First-principles data

At the HSE06 level, Li3CaNbO5 [P1] shows a computed energy gap of 5.05 eV.
At the PBEsol level, cubic antiperovskite Ba<sub>3</sub>BiN shows a volume of 32.7 Å^3/atom.
According to r2SCAN, for the best-conducting or the mean polarisation, LiCaHg [#62] has an energy of the lowest-lying plasmon mode for the most conducting or the mean polarization of 4.01 eV.
At the r2SCAN+rVV10 level, g-C<sub>3</sub>N<sub>4</sub> [#187] shows a volume of 8.7 Å^3/atom.
At the r2SCAN level, NaHg<sub>2</sub> [#191] shows an E<sub>form</sub> of -0.27 eV/atom. Measurements on it find a formation enthalpy of -75 kJ/mol, or -0.26 eV/atom.
At the r2SCAN level, CaMgAg<sub>6</sub> [#123] shows a mass per unit volume of 7.81 g/cm³, a cohesive energy of 2.74 eV/atom and a density of states at the Fermi energy of 0.344 per eV per atom.
At the r2SCAN+D4, averaged at 300 K level, 2H-MoSe<sub>2</sub> shows an average hole effective mass of 1.16 m₀. Experiment gives MoSe2 (P63/mmc) a hole mass of 0.6 m_e (monolayer, 80 K, micro-ARPES).
According to r2SCAN+rVV10, Hg(IO<sub>3</sub>)<sub>2</sub> [#4] has an E<sub>form</sub> of -0.36 eV/atom.
According to PBE, CuZnTeI [R3m] has a mass per unit volume of 5.48 g/cm³, an energy relative to the most stable decomposition products of 63 meV per atom and a cohesive energy of 2.39 eV/atom.
At the r2SCAN level, MgGaGe [#129] shows a volume of 19.8 Å^3/atom.
At the r2SCAN level, HfTaOs<sub>2</sub> [#225] shows a volume of 16.4 Å^3/atom.
According to PBEsol, LiNdTi<sub>2</sub>O<sub>6</sub> [#26] has a mass per unit volume of 5.13 g/cm³.
According to HSE06, NaLi<sub>2</sub>H<sub>3</sub> [#164] has a computed energy gap of 4.87 eV.
At the r2SCAN level, petedunnite (CaZnSi<sub>2</sub>O<sub>6</sub>) shows an effective mass of electrons of 0.43 m₀.
According to rev-vdW-DF2, β-GaSe [P63/mmc] has an E<sub>form</sub> of -0.56 eV/atom. Measurements on GaSe (P-6m2) find a formation enthalpy of -159 kJ/mol (298 K).
According to r2SCAN+rVV10, from the optical spectrum, TlPbTe<sub>2</sub>F<sub>2</sub> [#11] has a ħω_p (Drude) of 5.69 eV.
According to r2SCAN, CaCu2Ga2 [I4/mmm] has a net magnetization of 0.00 μ_B/atom.
At the r2SCAN level, CoCuBe<sub>2</sub> [#123] shows an E<sub>form</sub> of -0.20 eV/atom.
According to r2SCAN+rVV10, NaLi<sub>2</sub>Cu<sub>2</sub>S<sub>3</sub> [#164] has an E<sub>form</sub> of -0.89 eV/atom.
According to r2SCAN, ZnIn<sub>2</sub>P<sub>2</sub>O<sub>7</sub> [#113] has a volume of 17.5 Å^3/atom.
According to r2SCAN+rVV10, Cu<sub>2</sub>C<sub>6</sub>N<sub>5</sub>H<sub>4</sub>Br [#9] has a maximum Brillouin figure of merit n⁷p²/(ρv) of 1640.5 10⁻⁹ m² s/kg, a dn_avg/dP of 44.98 10⁻³ per GPa, a maximum stress-optic coefficient of 25 per TPa and a maximum acousto-optic figure of merit M<sub>2</sub> for longitudinal waves of 72.38 10⁻¹⁵ s³/kg.
According to r2SCAN, ScMgRh<sub>2</sub> [#225] has an electrical resistivity due to phonon scattering at 300 K in the direction of highest conductivity, calculated with r²SCAN of 4.68 μΩ cm, a r2SCAN electrical resistivity anisotropy ratio (max/min) of 1, a Ziman resistivity ρ<sub>e</sub>-ph at T = 77 K (r²SCAN) of 0.71 μΩ cm, a r2SCAN relative temperature coefficient of the electron-phonon resistivity, d(ln ρ)/dT, at 300 K of 0.365 % per K, a Drude momentum relaxation time at T = 300 K calculated with r²SCAN of 29.1 fs and a r2SCAN plasma frequency of 5.99 eV.
According to r2SCAN, InMo<sub>6</sub>S<sub>8</sub> Chevrel phase has a computed energy gap of 0.00 eV.
At the isotropic Eliashberg theory in r2SCAN level, Sc<sub>3</sub>Zr<sub>2</sub>S<sub>4</sub> [#164] shows a T<sub>c</sub> obtained from the isotropic Eliashberg equations with the r²SCAN functional of 4.4 K.